Benchmark for NaPrTe2 (Fd-3m)

Volume
- calculated, r2SCAN+rVV10: 33.3 Å³/atom
- calculated, r²SCAN: 34.13 Å³/atom
- calculated, PBE: 34.35 Å³/atom
- experiment: 33.19 Å³/atom (diffraction)